DFT results

formula & symmetry & system & functional & remark & theoretical Eg (direct) [eV] & observed \\
\hline
vacancy-ordered double perovskite Rb2ZrCl6 & - & (111)-oriented surface, 17.5 Å film & DFT-HSE06 & - & 5.059 & - \\
Ca4N2ClI & R-3m, No. 166 & (11-20)-oriented surface, 9.2 Å film & HSE12s & - & 1.814 & - \\
Mg2CdHgTe4 & P3m1 & (11-20) surface, 9.2 Å film & vdW-DF2 & - & 1.767 & - \\
In5P2As2Sb & Cm, No. 8 & - & HISS & - & 0.753 & - \\
BaCdAsF & P4/nmm & - & DFT (LDA) & - & 0.820 & - \\
KTlCl4 & I41/a & (001) surface, 11.3 Å film & HSE12s & - & 4.184 & - \\
MgTiO3 & P-1, No. 2 & (001)-oriented surface, 10.1 Å film & DFT-HSE06 & - & 5.279 & bulk MgTiO3 (R-3): band gap 3.7 eV (298 K) \\
CdHgSSe & P3m1 & (11-20) surface, 6.3 Å film & DFT-HSE06 & - & 2.357 & - \\
InGaSSe2 & R3m, No. 160 & nanosheet, 2 layers & HSE06+D3(BJ) & doubtful: the run may have ended in a false, metastable or unconverged electronic or spin state & 1.131 & - \\
FrLuSe2 & R-3m, No. 166 & (11-20)-oriented surface, 10.3 Å film & DFT-HSE06 & - & 2.518 & - \\
Ba2Se3 & I4_1md, No. 109 & (110)-oriented surface, 8.6 Å film & DFT-HSE06 & - & 2.476 & - \\
InAl2BAs4 & R3m, No. 160 & (11-20)-oriented surface, 3.9 Å film & DFT-PBEsol & - & 1.613 & - \\
BeCdSe2 & Pmn2_1, No. 31 & (100)-oriented surface, 5.8 Å film & HISS & - & 3.442 & - \\
ordered Ga0.5Al0.5N & Pna2_1, No. 33 & - & WC & - & 3.086 & - \\
Cu2GeS3 & Imm2, No. 44 & (010)-oriented surface, 16.5 Å film & DFT-HSE06 & - & 0.714 & bulk Cu2GeS3 (Cc): band gap 1.65 eV (powder, 295 K, quantum-efficiency edge) \\
K2SbBr5 & C2, No. 5 & (100)-oriented surface, 11.8 Å film & DFT (LDA) & - & 2.295 & - \\